First-principles data

Q: What does LAK give for cubic TiC?
A: The volume is 10.4 Å³ per atom.
As measured, TiC (Fm-3m) has a volume of 10.13 Å³/atom (diffraction).

Task: estimate the DFT-r2SCAN result for Y3Te2S2 (space group #12).
Answer: shortest distance between two atoms 2.788 Å

Task: estimate the DFT-r2SCAN result for an Al_Fe center in NiPt2Fe (space group #99) (1 in 8).
Answer: substitution energy -1.42 eV

Task: estimate the DFT-HSE06 result for an As_N center (5-fold site) in ZnMg2BN3 (space group #194) (16.7% As).
Answer: theoretical gap between filled and empty levels 0.000 eV

Task: estimate the DFT-PBEsol result for Zn substituting for Al (next to 12 Al) in AgCu2Al4 (space group R-3m) (1 in 16).
Answer: substitution energy 0.07 eV

Q: What does DFT-HSE06 give for RuCo2Ni3Al6 (space group Pmm2)?
A: The density of states within about 0.4 eV of the Fermi level is 0.233 states/eV per atom, the spin polarisation near the Fermi level is 10.73 % and the largest spin moment on one atom is 1.309 μB.

Q: What does DFT-r2SCAN give for the (10-10) face of MoCoAs2 (space group #194) (14.8 Å film)?
A: The surface energy is 1.68 J/m².

Task: estimate the DFT-r2SCAN result for an As_Ta center in WC-type TaN (1 in 18).
Answer: substitution energy 5.54 eV

Q: What does mBJ give for a Re_Mg center in wolframite-type MoMgO4 (1 in 4)?
A: The theoretical widest gap near the Fermi level is 1.419 eV and the theoretical gap between filled and empty levels is 0.618 eV.
In experiments on MoMgO4 (C2/m), the optical gap is 4.97 eV (the energy at which the edge's Urbach tails converge, from 100 to 500 K, by optical absorption, on a single crystal).

Q: What does HLE17 give for the (100) face of Rb2SiH5F (space group #107) (11.4 Å film)?
A: The ionization energy is 6.01 eV.

Task: estimate the GAM result for the (001) surface of FePd3Cu (space group Cmcm) (5.8 Å film).
Answer: density of states within about 0.2 eV of the Fermi level 0.835 states/eV per atom, spin polarisation near the Fermi level -69.69 % and largest spin moment on one atom 3.433 μB

Q: What does DFT-PBEsol give for a neutral Au-on-Pd antisite (site 1 of 2) in Pd3Au (space group I4/mmm) (32-atom cell, Au-rich)?
A: The formation energy is -0.19 eV.